SrBi₂S₆ [No. 162] (-1% [1-100] uniaxial strain) was studied in DFT-HSE06, where its volume equals 28 Å³ per atom. Within DFT-HSE06, cubic perovskite LiTaO₃ is found to have a volume of 12 Å³ per atom. In experiments on LiTaO3 (R3c), the volume is 10.57 Å³/atom (293 K, diffraction). Within DFT (LDA), TeSeO6 [R-3] is found to have a volume of 10 Å³ per atom. Be2Al2Si2P5N [P1] (-1.2% uniaxial strain along [100]) was studied in SevenNet-l3i5 (machine-learned potential), where its volume equals 16 Å³ per atom. Within SevenNet-0+D3(BJ) (machine-learned potential), Li₂ZrO₃ [No. 65] is found to have a volume of 11 Å³ per atom. Within DFT-PBEsol, ordered Na₀.₈K₀.₂H [No. 166] is found to have a volume of 15 Å³ per atom. GaAl₃N₂Bi₂ [No. 35] was studied in DFT (LDA), where its volume equals 19 Å³ per atom. Within DFT-r2SCAN, Mg₃ZnSeTe₃ [No. 8] is found to have a volume of 31 Å³ per atom. Within DFT-r2SCAN, GaSbTa2O8 [P2] is found to have a volume of 12 Å³ per atom. PbHfO₃ [No. 46] was studied in LDA+U, where its volume equals 15 Å³ per atom. As measured, PbHfO3 (Pbam) has a volume of 14.12 Å³/atom (diffraction). Zr₂Se [No. 194] was studied in TM, where its volume equals 21 Å³ per atom. Experiment gives Zr2Se (Pnnm) a volume of 19.91 Å³/atom (diffraction). Within DFT (LDA), GeSiC [No. 156] (at a pressure of 3 GPa) is found to have a volume of 13 Å³ per atom.